Computed values

TiRu2P2 [I4/mmm] (on the lattice of ScRu2P2) was studied in rSCAN, where its N(E) within ~0.2 eV of E$_F$ equals 0.550 states/eV per atom.

TiPtNiZn [I-4m2] (-2.25% uniaxial strain along [100]) was studied in HSE06 hybrid DFT, where its elastic strain energy equals 1.583 meV atom⁻¹ and its σ (uniaxial, tension positive) equals -1.757 GPa.

trigonal RaP$_2$O$_6$ [P-31m, no. 162] was studied in r2SCAN+D4, where its formation enthalpy equals -2.48 eV/atom.

Within r2SCAN meta-GGA, tetragonal Y$_2$CuZnAs$_2$O$_2$ [P-4m2, no. 115] ((110) in-plane biaxial strain of +0.8%) (remark: without LO-TO splitting) is found to have a highest phonon wavenumber at q = 0 (without LO–TO splitting) of 538 1/cm.

Within DFT (PBEsol), orthorhombic In$_4$P$_2$NSb [Pmm2, no. 25] is found to have a polycrystalline longitudinal sound velocity of 4.302 km/s, a polycrystalline transverse sound velocity of 2.249 km/s and a θ$_D$ from the mean sound velocity of 258.7 K.

trigonal In$_5$AlP$_4$As$_2$ [P3m1, no. 156] was studied in r2SCAN meta-GGA, where its hole effective mass m$_h$* harmonically averaged over directions equals 0.182 m0.

rhombohedral InGa$_3$VSb$_5$ [R3m, no. 160] was studied in PET-OMat-S (machine-learned potential), where its c$_{44}$ equals 13.60 GPa, its Poisson's ratio ν$_H$ in the Hill approximation equals 0.326, its polycrystalline longitudinal sound velocity equals 3.531 km/s, its polycrystalline transverse sound velocity equals 1.794 km/s and its θ$_D$ from the mean sound velocity equals 189.9 K.

Within TPSSh, rhombohedral Al$_2$Se$_3$ [R-3m, no. 166] is found to have a computed direct gap E$_g$,dir of 1.887 eV. When Al2Se3 (defect wurtzite, P63mc) is measured, the band gap is 3.1 eV (300 K).

monoclinic ZrScRh$_{10}$ [C2/m, no. 12] (-2.25% axial strain in the [100] direction) was studied in DFT (PBEsol), where its N(E) within ~0.4 eV of E$_F$ equals 1.119 states/eV per atom, its elastic strain energy equals 5.222 meV atom⁻¹ and its σ (uniaxial, tension positive) equals -5.254 GPa.

Within r2SCAN+D3(BJ), monoclinic Hf$_2$ZrSSe$_5$ [Cm, no. 8] is found to have a computed band gap of 0.82 eV.

cubic Y$_2$CuAl [Fm-3m, no. 225] was studied in HSE06 hybrid DFT (remark: without LO-TO splitting), where its highest phonon wavenumber at q = 0 (without LO–TO splitting) equals 248 1/cm.

Within HISS, VO2F [Imma] is found to have a computed band gap of 1.88 eV.

Within HISS, orthorhombic AgPdSn [Pmc2$_1$, no. 26] (lattice parameters set to AgInSn values) (remark: doubtful: a control may not isolate what it is meant to, or may not be quite as described) is found to have a N(E) within ~0.4 eV of E$_F$ of 0.346 states/eV per atom.

cubic Sc$_6$Zn$_2$CO [Fm-3m, no. 225] was studied in SevenNet-0 (machine-learned potential), where its bulk modulus equals 96 GPa.

cubic Sn$_6$SiO$_8$ [F-43m, no. 216] (at 5 GPa) was studied in DFT (PBEsol), where its volume equals 16.6 Å3/atom. Experimentally, Sn6SiO8 (P63mc) at ambient pressure has a volume of 18.77 Å³/atom (diffraction).

Within HSE06 hybrid DFT, tetragonal ZnAl$_2$Te$_4$ [P-42m, no. 111] is found to have a computed band gap of 2.30 eV.